{"compound": "ZnMgGe", "space_group": "P4/nmm", "method": "r2SCAN+rVV10", "shear modulus [GPa]": 16, "Young's modulus [GPa]": 44}
{"compound": "Sr3Sc2O6", "space_group": "I4/mmm", "method": "DFT-r2SCAN", "mass per unit volume [g/cm^3]": 4.51, "formation energy with respect to competing phases [meV atom⁻¹]": 35, "cohesive energy per atom [eV/atom]": 6.14}
{"compound": "Al4Co", "space_group": "Imma", "method": "DFT-r2SCAN", "magnetization M [μB per atom]": 0.00}
{"compound": "Zr2BN(10-17) slab", "space_group": "R-3m", "method": "DFT-r2SCAN", "work function [eV]": 3.69}
{"compound": "CdAuLa", "space_group": "P-62m", "system": "V_La^{0}, La-rich", "method": "DFT-r2SCAN", "formation energy E_f [eV]": 2.97}
{"compound": "PuBiO4", "space_group": "I41/amd", "method": "DFT-r2SCAN", "site magnetic moment (max.) [Bohr magnetons]": 3.23, "μ_0M_s [T]": 0.44, "Fermi-level spin polarization magnitude [%]": 89, "energy advantage of parallel spin alignment over the best alternative arrangement [meV per magnetic atom]": 56}
{"compound": "Pd2CaAs2", "space_group": "I4/mmm", "system": "compare: mixture", "method": "RPBE against the same mixture relaxed again", "ΔE_RPBE vs. competing-phase mixture [meV atom⁻¹]": 8}
{"compound": "TbIBr2", "space_group": "C2/m", "method": "rev-vdW-DF2", "remark": "4f moments left out", "magnetization M [μB per atom]": 0.00}
{"compound": "TaNb2B4", "space_group": "Immm", "system": "interstitial He", "method": "DFT-PBEsol", "E_b of one added He atom [eV]": -5.49, "volume occupied by a single inserted He atom [Å3]": 4.8, "total magnetic moment of the cell with one extra He atom relative to the pristine cell [Bohr magnetons]": 0.00}
{"compound": "Sc5Ge4(001) slab", "space_group": "Pnma", "method": "DFT-r2SCAN", "remark": "perhaps lowered by a distortion", "surface formation energy [J m⁻²]": 1.33}
{"compound": "FeSi8As7S8", "space_group": "P1", "method": "DFT-HSE06", "computed lowest direct bandgap [eV]": 0.99}
{"compound": "L12 NbRu3", "space_group": "Pm-3m", "method": "DFT-r2SCAN", "K_0 [GPa]": 288}
{"compound": "orthorhombic perovskite PbSrO3(121) slab", "method": "DFT-r2SCAN", "valence band maximum below the vacuum level [eV]": 6.29}
{"compound": "ordered K0.5Na1.5Ga2Te3", "space_group": "C2/m", "method": "r2SCAN+rVV10", "atomic volume [Å^3/atom]": 30.6}
{"compound": "Ta44SrB90", "space_group": "C2/m", "method": "DFT-r2SCAN", "formation enthalpy [eV/atom]": -0.66}
{"compound": "ZnPd3Sr4", "space_group": "Pmm2", "method": "r2SCAN+rVV10", "magnetization M [μB per atom]": 0.00}
{"compound": "B20 CrSi", "method": "DFT-r2SCAN", "K_0 [GPa]": 160}
{"compound": "antiperovskite Mg3SbN(110) slab", "method": "DFT-r2SCAN", "surface formation energy [J m⁻²]": 1.08}
{"compound": "InSb2Te", "space_group": "P4/mmm", "method": "r2SCAN+rVV10", "formation enthalpy [eV/atom]": -0.14}
{"compound": "VS2I2", "space_group": "P-1", "method": "r2SCAN+D4", "mass per unit volume [g/cm^3]": 4.36}
{"compound": "Nd4Pt3Ga16", "space_group": "P4/mmm", "method": "DFT-r2SCAN", "K_0 [GPa]": 93}
{"compound": "Sr3Hf2O7", "space_group": "Ccce", "method": "DFT-r2SCAN", "energy of the self-trapped electron level below the conduction band edge [eV]": 1.80, "electron self-trapping energy [eV]": 0.49, "Sr-site electron polaron level below the conduction band edge [eV]": 1.80}
{"compound": "CoTa2B2", "space_group": "Immm", "method": "DFT-r2SCAN", "atomic volume [Å^3/atom]": 10.9}
{"compound": "hexagonal MgRbF3", "space_group": "P63/mmc", "method": "DFT-r2SCAN", "K_0 [GPa]": 65}
{"compound": "tetragonal TiMg2O4", "method": "DFT-r2SCAN", "K_0 [GPa]": 160, "experiment": "TiMg2O4 (cubic inverse spinel, Fd-3m): bulk modulus 166 GPa (powder, 300 K, high-pressure XRD)"}
{"compound": "Al3Zr5C", "space_group": "P63/mcm", "system": "F_i", "method": "DFT-r2SCAN", "E_b of one added F atom [eV]": 3.18, "volume occupied by a single inserted F atom [Å3]": 10.6, "total magnetic moment of the cell with one extra F atom relative to the pristine cell [Bohr magnetons]": 0.00}
{"compound": "AlTlSe2", "space_group": "I4/mcm", "method": "DD-r2SCANH with spin-orbit coupling", "computed band gap [eV]": 1.22}
{"compound": "Au31LiS16", "space_group": "R-3m", "system": "nonmagnetic calculation", "method": "B3LYP", "formation enthalpy [eV/atom]": -0.32}
{"compound": "Cr2HgSe4", "space_group": "Fd-3m", "method": "DFT-r2SCAN", "site magnetic moment (max.) [Bohr magnetons]": 2.95, "μ_0M_s [T]": 0.44, "energy advantage of parallel spin alignment over the best alternative arrangement [meV per magnetic atom]": 17, "experiment": "ordered moment 3 μB (for Cr, 2 K, saturation magnetization per Cr ion), saturation moment per atom 0.771 μB (spinel, 4 K)"}
{"compound": "La5In2Ge", "space_group": "Pbam", "method": "DFT-r2SCAN", "mass per unit volume [g/cm^3]": 6.51, "formation energy with respect to competing phases [meV atom⁻¹]": 44, "cohesive energy per atom [eV/atom]": 4.15, "Fermi-level density of states [per eV per atom]": 0.81}
{"compound": "GaFeNiO4", "space_group": "Imma", "method": "DFT-r2SCAN", "shear modulus [GPa]": 79, "Young's modulus [GPa]": 211}
{"compound": "ordered SrSe0.5S0.5", "space_group": "R-3m", "method": "DD-r2SCANH with spin-orbit coupling", "computed band gap [eV]": 3.87}